{"formula": "Cu7Se4", "sg": "Pnma", "xc": "r²SCANh", "computed VBM–CBM gap [eV]": 0.0}
{"formula": "monoclinic ZnScGaO4", "sg": "P2/m", "xc": "HSE06 hybrid DFT", "computed VBM–CBM gap [eV]": 4.2}
{"formula": "rhombohedral CdGaSbTe", "sg": "R3m", "xc": "HSE06 hybrid DFT", "computed VBM–CBM gap [eV]": 0.7}
{"formula": "triclinic LiAg7Hg3Sn4TcTe8Se8", "sg": "P1", "xc": "r²SCAN+rVV10", "computed VBM–CBM gap [eV]": 0.1}
{"formula": "orthorhombic AlSb", "sg": "Pbam", "xc": "HSE06 hybrid DFT", "computed VBM–CBM gap [eV]": 1.6, "observed": "AlSb (zincblende, F-43m): band gap 1.63 eV"}
{"formula": "triclinic Bi8In3IrTa3SbO28", "sg": "P1", "xc": "HSE06 hybrid DFT", "computed VBM–CBM gap [eV]": 2.3}
{"formula": "Mo3HSF23", "sg": "I4mm", "xc": "optB86b-vdW", "computed VBM–CBM gap [eV]": 3.3}
{"formula": "rhombohedral TiS2", "sg": "R-3m", "xc": "QSGW", "computed VBM–CBM gap [eV]": 0.4, "observed": "TiS2 (1T, P-3m1): band gap 0.17 eV"}
{"formula": "tetragonal BaAu2O2", "sg": "I41/amd", "xc": "r2SCAN meta-GGA", "computed VBM–CBM gap [eV]": 2.0}
{"formula": "Cd3ZnO4", "sg": "R-3m", "xc": "DD-RSH-CAM with spin-orbit coupling", "computed VBM–CBM gap [eV]": 1.8, "observed": "Cd3ZnO4 (alloy, Fm-3m): optical gap 2.8 eV"}
{"formula": "tetragonal La6Sc4Ga5BO24", "sg": "I-4c2", "xc": "HSE06 hybrid DFT", "computed VBM–CBM gap [eV]": 4.5}
{"formula": "triclinic RbGaGe4Se10", "sg": "P-1", "xc": "HSE06 hybrid DFT", "computed VBM–CBM gap [eV]": 2.4}
{"formula": "rhombohedral CdCl2", "sg": "R-3m", "xc": "HSE06 hybrid DFT", "computed VBM–CBM gap [eV]": 4.9, "observed": "band gap 6.4 eV (single crystal, near-normal-incidence reflectance)"}
{"formula": "orthorhombic SrMgO2", "sg": "Pnma", "xc": "HSE06 hybrid DFT", "computed VBM–CBM gap [eV]": 5.2}
{"formula": "GaAl3Sb2As2", "sg": "C2", "xc": "r²SCAN+rVV10", "computed VBM–CBM gap [eV]": 1.4}
{"formula": "rhombohedral CsPrF4", "sg": "R-3m", "xc": "r²SCAN+rVV10", "remark": "4f levels left out", "computed VBM–CBM gap [eV]": 7.1}